DFT results

Formula & Symmetry & Case & experiment & Theory & Remark & Result \\
\hline
K$_2$CsSbO$_4$ & #121 & pressure: 5 GPa & - & PBEsol & without LO-TO splitting & maximum zone-center phonon frequency (no LO-TO splitting) 722 cm^-1 \\
ScLiTe$_2$ & #156 & - & - & r2SCAN & - & electron effective mass 0.78 m0 \\
Ag$_3$C$_3$N$_3$Te$_2$S & #8 & - & - & LDA & - & calculated energy gap 1.8 eV \\
Cd$_4$MgS$_5$ & #44 & - & - & r2SCAN+D3(BJ) & - & electron effective mass 0.19 m0 \\
GeSi$_4$ & #119 & - & - & PET-OMat-S (machine-learned potential) & - & cell volume per atom 21 Å^3/atom \\
TiP4 & C2/m & - & - & rSCAN & - & DOS within ~0.2 eV of E$_F$ 0.481 states/eV per atom \\
Zn$_3$Cd$_2$HgTe$_6$ & #156 & - & - & r2SCAN & - & electron effective mass 0.08 m0 \\
Cd$_2$SrBaF$_8$ & #8 & - & - & PBEsol & doubtful: the cell and its end members may not have kept one structure & ΔE$_{mix}$ vs. Cmc21 BaCdF$_4$ and Cmc21 SrCdF$_4$ 3.183 meV per atom \\
IrPO$_4$ & #109 & - & - & r2SCAN+rVV10 & - & electron effective mass 0.55 m0 \\
CuAu$_2$SbSe$_4$ & #121 & - & - & PET-MAD-S 1.6 (machine-learned potential) & - & bulk elastic modulus 62 GPa \\
In$_4$N$_2$PSb & #156 & - & - & r2SCAN & - & cell volume per atom 22 Å^3/atom \\
WN$_2$ (tungsten dinitride) & #227 & under biaxial strain of +3.6% in the (001) plane & - & PBEsol & - & lowest zone-center optical phonon frequency (negative if imaginary) 116.7 cm^-1; orientation-averaged phonon thermal conductivity at 300 K 8.730 W/mK; phonon thermal conductivity perpendicular to the c-axis at 300 K 9.370 W/mK; c-axis phonon thermal conductivity κ$_{ph}$ at T = 300 K 7.451 W/mK; direction-averaged lattice contribution to the thermal conductivity at 300 K with every element isotopically pure 8.755 W/mK \\
scheelite-type calcium molybdate & - & ε = +3% along [110], all other strain components zero & unstrained CaMoO4 (I41/a): highest zone-centre phonon 877 cm⁻¹ (Raman spectroscopy) & r2SCAN & without LO-TO splitting & maximum zone-center phonon frequency (no LO-TO splitting) 887 cm^-1 \\
ZnCu$_2$SiO$_4$ & #12 & - & - & PET-MAD-S 1.6 (machine-learned potential) & - & G$_{VRH}$ 63.53 GPa; Young's modulus (Voigt–Reuss–Hill average) 168.4 GPa; VRH Poisson's ratio 0.326; speed of sound (longitudinal, polycrystalline) 6.560 km s⁻¹; transverse sound velocity v$_t$ of the polycrystalline aggregate 3.335 km s⁻¹; Debye temperature from elastic wave velocities 510.8 K \\
Rh2Cu3 & R-3m & +1% biaxial strain in the (0001) plane & - & SG4 & - & cell volume per atom 13 Å^3/atom \\
Sc4HfTiIn6 & I4/mmm & +2.25% biaxial strain in the (001) plane, other dimensions held & - & PBEsol & without LO-TO splitting & maximum zone-center phonon frequency (no LO-TO splitting) 232 cm^-1 \\